{"formula": "antiperovskite Co4N", "case": "at a pressure of 16 GPa", "xc": "DFT (LDA)", "density of states within about 0.2 eV of the Fermi energy [states/eV per atom]": 1.433, "spin polarization near the Fermi level [%]": -66.69, "max. atomic spin moment ms [μB]": 1.813, "measured": "Co4N (Pm-3m): ordered moment = 1.75 μB (film, for Co, 17 K, polarised neutron reflectivity at 0.5 T)"}
{"formula": "LiSc4Ir2", "sg": "R-3m", "xc": "DFT (PBEsol)", "elastic stiffness coefficient c33 [GPa]": 140.8, "elastic stiffness coefficient c44 [GPa]": 40.24, "νH": 0.373, "polycrystalline longitudinal elastic wave velocity vl [km s⁻¹]": 4.479, "speed of sound (shear waves, polycrystal) [km s⁻¹]": 2.014, "θD from elastic constants [K]": 255.3}
{"formula": "Ag2HgSnTe4", "sg": "No. 42", "xc": "DFT (r2SCAN)", "volume [Å^3/atom]": 34}
{"formula": "Ti2Fe2Rh2GaAl", "sg": "P-4m2", "xc": "RPA@r²SCAN", "remark": "doubtful: it includes the strain energy of another functional's geometry", "E_form [eV atom⁻¹]": -0.7}
{"formula": "AuBi3O6", "sg": "P2/m", "xc": "DFT (r2SCAN)", "E_form [eV atom⁻¹]": -1.1}
{"formula": "Mo2Ta2S3Te5", "sg": "No. 156", "xc": "hybrid DFT (HSE06)", "magnetic moment [μB per atom]": 0.1}
{"formula": "Mo5CrN6", "sg": "No. 12", "case": "constrained to the Hf5CrN6 lattice", "xc": "DFT (LDA)", "magnetic moment [μB per atom]": 0.3}
{"formula": "MoPd", "sg": "No. 221", "xc": "OFR2", "density of states within about 0.2 eV of the Fermi energy [states/eV per atom]": 1.684, "mean carrier speed at the Fermi energy [10⁵ m/s]": 3.435, "total-energy difference E − E_Pmma [meV/atom]": 512.2}
{"formula": "NbMoSi3C5", "sg": "No. 156", "xc": "SevenNet-l3i5 (machine-learned potential)", "E_form [eV atom⁻¹]": 0.0}
{"formula": "Pt2CuZn", "sg": "No. 65", "xc": "DFT (PBEsol)", "density of states within about 0.2 eV of the Fermi energy [states/eV per atom]": 0.405, "mean carrier speed at the Fermi energy [10⁵ m/s]": 6.436, "polycrystalline shear modulus in the Voigt-Reuss-Hill approximation [GPa]": 69.86, "modulus of elasticity (Hill average) [GPa]": 189.1, "total-energy difference E − E_I4/mmm [meV/atom]": 3.31, "νH": 0.353}
{"formula": "Nb3W2Mo3", "sg": "No. 71", "xc": "DFT (r2SCAN)", "a [Å]": 3.202, "unit-cell parameter b [Å]": 4.515, "c-axis length [Å]": 18.24, "density [g/cc]": 11.77, "avg. NN distance rNN [Å]": 2.735, "distance from niobium to the closest atom in its first coordination shell [Å]": 2.768}
{"formula": "Cu2ZnSiS2Se2", "sg": "No. 42", "case": "at a pressure of 8 GPa", "xc": "optPBE-vdW", "volume [Å^3/atom]": 19}